At the PBEsol level, GaAs [Cmcm] (on the lattice of InAs) shows a density of states within about 0.4 eV of the Fermi level of 0.416 states/eV per atom. At the PBEsol level, Nb2V2C3N [R-3m] shows a volume of 9.8 Å³/atom. According to r2SCAN, HfZrW₄Mo₂C₆ [Pm] has a density of 12.77 g/cm³, a mean distance to the nearest neighbour of 2.162 Å, a lattice constant a of 5.318 Å, a lattice constant b of 3.069 Å, a lattice constant c of 10.27 Å and a β of the conventional cell of 99.97 °. At the GW (G0W0 from r2SCAN) level, B1 TlCl shows a calculated smallest direct gap of 3.738 eV. As measured, TlCl (CsCl structure, Pm-3m) has a smallest direct gap of 3.41 eV (4.2 K, X6+ to X6-). At the SCAN+rVV10 level, SnSiO4 [P312] (-3% biaxial strain in the (0001) plane) shows a mean electron mass of 0.58 m_e. According to vdW-DF-cx, Hf₂Pt₆C [Fm3̄m] (on the lattice of Hf2Rh6C) has a density of states within about 0.2 eV of the Fermi level of 0.682 states/eV per atom. At the r2SCAN level, MnCoNi₁₄ [Amm2] (-3.6% uniaxial strain along [010], other dimensions held) shows a net moment of 0.96 μB/atom. At the MACE-MPA-0 (machine-learned potential) level, Y₆NbO₁₂ [R3̄] shows an elastic constant C44 of 61.10 GPa, a Poisson's ratio (Hill average) of 0.306, a longitudinal speed of sound in a polycrystal of 6.664 km/s, a transverse speed of sound in a polycrystal of 3.523 km/s and an elastic Debye temperature of 486.5 K. According to r2SCAN, Zr₂Ru₃PtSi₂Ge [Amm2] has a density of 9.690 g/cm³, a mean distance to the nearest neighbour of 2.514 Å, a lattice constant a of 3.905 Å, a lattice constant b of 10.68 Å, a lattice constant c of 6.649 Å and a mean distance from the Pt site to its 7 nearest neighbours of 2.692 Å. At the MACE-MPA-0 (machine-learned potential) level, CrIr₃Ru₂ [Amm2] shows an energy of formation of -0.11 eV/atom. At the WC level, Ga₂AlTe₄ [Fmm2] shows a density of states within about 0.4 eV of the Fermi level of 0.224 states/eV per atom. According to PET-MAD-S 1.6+D3(BJ) (machine-learned potential), Rb₆GaBAs₄ [C2] has a lowest optical phonon at the zone centre (negative if imaginary) of 30.06 cm⁻¹. At the PBEsol level, Ag₃VSe₄ [Imm2] shows a net moment of 0.06 μB/atom. According to PBEsol, CrCo₅ [Cmmm] (remark: doubtful) has a net moment of 0.60 μB/atom. According to EAM (force field), Co₂Ni₃Pd₃ [P2/m] has a volume of 12.7 Å³/atom. At the r2SCAN level, NbIr [P4/mmm] (-1% uniaxial strain along [001]) shows a lattice constant a of 2.870 Å, a lattice constant c of 3.837 Å, a density of 14.98 g/cm³, a mean distance to the nearest neighbour of 2.793 Å, a shortest distance from Nb to its first shell of neighbours of 2.793 Å and a longest distance from Nb to its first shell of neighbours of 2.870 Å. When unstrained NbIr (L1_0, P4/mmm) is measured, the density is 15.2 g/cm³. When unstrained NbIr (P4/mmm) is measured, a = 2.848, c = 3.863 Å (diffraction). At the N12 level, Hf₃Zr₃N₂ [R32] (at 6 GPa) shows a density of states within about 0.2 eV of the Fermi level of 0.748 states/eV per atom. At the r2SCAN level, Ba2FeCu3Ga10 [Cm] (at 5 GPa) shows a volume of 17.5 Å³/atom. According to PET-MAD-S 1.6 (machine-learned potential), Sr₂CaIn₂As₄ [C2/m] has a volume of 27.2 Å³/atom. According to r2SCAN+SOC, V₄W [I4/m] has a density of states within about 0.2 eV of the Fermi level of 1.343 states/eV per atom. At the HSE12s level, Ti₃Si₂O [C2/m] shows a calculated band gap of 0.00 eV. According to PBEsol, NbGa₁₂ [Im3̄] has a density of states within about 0.4 eV of the Fermi level of 0.426 states/eV per atom. According to WC, ScInPbCl₆ [P312] (remark: doubtful) has a hole mass (harmonic mean over directions) of 2.085 m_e. At the HSE06 level, Ti₄InSnC₂ [P6̄m2] shows an elastic constant C33 of 287.8 GPa, an elastic constant C44 of 104.9 GPa, a Poisson's ratio (Hill average) of 0.201, a longitudinal speed of sound in a polycrystal of 6.844 km/s, a transverse speed of sound in a polycrystal of 4.189 km/s and an elastic Debye temperature of 561.5 K. According to r2SCAN+rVV10, Ba₂SnI₆ [R3̄m] (remark: doubtful) has a hole mass (harmonic mean over directions) of 1.337 m_e. At the r2SCAN level, Au₂GaS₃ [Cc] shows an energy of formation of -0.25 eV/atom. According to PBEsol, USb₂ [P4/nmm] has a density of states within about 0.4 eV of the Fermi level of 2.166 states/eV per atom, a shear modulus (Hill average) of 36.72 GPa, a Young's modulus (Hill average) of 96.23 GPa, an elastic constant C11 of 125.7 GPa, an elastic constant C12 of 98.94 GPa and an elastic constant C13 of 44.65 GPa. According to MACE-MPA-0 (machine-learned potential), LiTlO [Pmmn] (remark: doubtful: it relaxed to a cell whose proportions differ from the given one's by over 8%) has a lowest optical phonon at the zone centre (negative if imaginary) of 27.05 cm⁻¹. At the r2SCAN level, HfTiCu [Cmmm] shows a bulk modulus of 128 GPa. At the PBEsol level, Pb6SnO8 [Fm-3m] shows a longitudinal speed of sound in a polycrystal of 4.007 km/s, a transverse speed of sound in a polycrystal of 2.097 km/s and an elastic Debye temperature of 267.6 K. At the MACE-MPA-0 (machine-learned potential) level, Hg3Zn5S5Se3 [P3m1] (-0.5% biaxial strain in the (0001) plane) shows an energy relative to the unstrained cell of 0.349 meV/atom and a mean in-plane stress, positive in tension of -0.471 GPa. According to PET-MAD-S 1.6 (machine-learned potential), InSbF₆ [C2/m] (-3% uniaxial strain along [100]) has a volume of 17.2 Å³/atom.